ZrGeTe4 [Cmc21], -3.6% uniaxial strain along [001] by LAK -> calculated smallest direct gap 0.719 eV
SnSi5C6 [P3m1], +1.5% uniaxial strain along [11-20] by LDA -> lattice constant a 3.147 Å, lattice constant c 15.49 Å, density 4.100 g/cm³, mean distance to the nearest neighbour 1.891 Å, shortest distance from Si to its first shell of neighbours 1.843 Å, longest distance from Si to its first shell of neighbours 1.931 Å
trigonal Pb3ZrHf2O9 (lead zirconium hafnium oxide) [P-3m1, no. 164] by PBE -> energy of formation -2.53 eV per atom
trigonal Cd2Zn6S5Se3 [P3m1, no. 156], biaxially strained by +1.5% in the (11-20) plane, cell otherwise fixed by PBEsol -> mean distance to the nearest neighbour 2.400 Å, shortest distance from Se to its first shell of neighbours 2.448 Å, longest distance from Se to its first shell of neighbours 2.642 Å
B1 CdO, pressure: 4 GPa by PBEsol -> density of states within about 0.2 eV of the Fermi level 0.042 states/eV per atom
Cd4SSe3 [R3m] by HSEsol -> calculated smallest direct gap 1.439 eV
C14 ScFe2, biaxial ε∥ = -1%, (10-10) plane by PBEsol -> lattice constant c 7.842 Å, density 6.605 g/cm³, mean distance to the nearest neighbour 2.522 Å, shortest distance from Fe to its first shell of neighbours 2.362 Å, longest distance from Fe to its first shell of neighbours 2.443 Å, strain normal to the (10-10) plane 0.713 % [experiment: ScFe2 (P63/mmc): a = 4.954, c = 8.104 Å (powder, energy-dispersive XRD at zero pressure)]
Fe5B2Ge [I4/mcm], on the lattice of Fe5B2Si by PBEsol -> net moment 1.07 μB per atom
rhombohedral Li2PbTeO6 [R3, no. 146] by SevenNet-l3i5 (machine-learned potential) -> lowest optical phonon at the zone centre (negative if imaginary) 136.0 cm⁻¹
monoclinic VFeP2S6 [C2, no. 5], biaxial ε∥ = +2%, (001) plane by rVV10 -> lattice constant a 5.964 Å, lattice constant b 10.68 Å, lattice constant c 6.591 Å, density 2.989 g/cm³, mean distance to the nearest neighbour 2.156 Å, shortest distance from S to its first shell of neighbours 2.059 Å
monoclinic CsH2SbO4 [P21, no. 4] by revPBE -> calculated band gap 2.67 eV
MoNiP2 [P-3m1] by PBEsol -> volume 13.1 Å³ per atom